L12 In3Y was studied in r²SCAN, where its density of states within about 0.2 eV of the Fermi level equals 0.421 states/eV per atom, its mean Fermi velocity equals 7.548 10⁵ m/s, its Drude plasma energy (mean over directions) equals 6.541 eV and its resistivity times mean free path, ρλ (mean over directions) equals 10.96 10⁻¹⁶ Ω m².
lonsdaleite silicon (under an applied pressure of 8 GPa) was studied in GGA-PBEsol, where its volume equals 18.6 Å³ per atom. Experiment gives Si (Fd-3m) at ambient pressure a volume of 20.02 Å³/atom (298 K, diffraction).
Within DFT-LDA, AlB2N2P [I-4m2, #119] (uniaxial ε_[100] = -3.6%, ε_⊥ = 0) is found to have a hole mass (harmonic mean over directions) of 0.308 m_e, an energy relative to the unstrained cell of 19.61 meV/atom and a uniaxial stress, positive in tension of -19.52 GPa.
zinc-blende GaAs [F-43m] (at 6 GPa) was studied in r2SCAN+rVV10, where its hole mass (harmonic mean over directions) equals 0.153 m_e. In the lab, GaAs (F-43m) at ambient pressure shows a hole mass of 0.5 m_e (averaged).
AlTa3C [Pm-3m, #221] was studied in PET-OMAD-S (machine-learned potential), where its volume equals 15.2 Å³ per atom.
Within PET-OMAD-S (machine-learned potential), CaMgO2 [R-3m, #166] is found to have a bulk modulus of 129 GPa.
Al2PAs [P-4m2, #115] (biaxially strained by +4.5% in the (001) plane, cell otherwise fixed) was studied in HSEsol, where its calculated band gap equals 1.94 eV.
Within SevenNet-l3i5 (machine-learned potential), ScMgGe [P63/mmc] is found to have an energy of formation of -0.43 eV per atom.